Calculated properties

[HSE06+SOC] fluorite-type mercuric fluoride: computed Eg = 2.50 eV
[HSEsol] Ge₂BiAsTe₅ [No. 156], P3m1 order with 40% unlike pairs: computed Eg = 0.35 eV
[GW (G0W0 from PBE)] zirconium tetraiodide [No. 215]: computed Eg = 4.44 eV
[B3LYP] Ga₂PAs [No. 46]: computed Eg = 2.30 eV; vs expt.: Ga2PAs (alloy, F-43m): band gap 2.0 eV (300 K)
[HSE06@PBE] hexagonal GeSb4Te7 [P-3m1] (remark: doubtful: the step to a band edge, which was taken from another method's bands, may not hold here): computed Eg = 0.24 eV; vs expt.: GeSb4Te7 (amorphous): optical gap 0.5 eV (film, optical transmission)
[GFN1-xTB (tight binding)] PtS [P42/mmc], +2% biaxial strain in the (001) plane, other dimensions held (remark: doubtful: it relaxed to a cell whose proportions differ from the given one's by over 8%): computed Eg = 0.00 eV; vs expt.: unstrained PtS (P42/mmc): optical gap 0.8 eV (300 K, direct)
[rev-vdW-DF2] ruthenium vanadium oxide (Ru₃VO₆) [No. 146] (remark: doubtful): computed Eg = 0.00 eV
[HSE06@PBE] Ga2AlP3 [P3m1]: computed Eg = 2.16 eV
[PBE0@PBE] Mg2CdZnO4 [P4mm], +0.8% uniaxial strain along [110]: computed Eg = 2.82 eV
[HSE06 hybrid DFT] gadolinium oxytelluride [No. 139]: computed Eg = 1.80 eV
[DFT (PBEsol)] BST50 [No. 6], at 6 GPa (remark: doubtful: the cell may not be fully relaxed): computed Eg = 1.90 eV; vs expt.: BaSrTi2O6 (alloy, Pm-3m): band gap 3.46 eV (film, optical absorption edge)
[DFT-LDA] Cs4TiSnCl12 [P4/mmm], at 1 GPa: computed Eg = 2.20 eV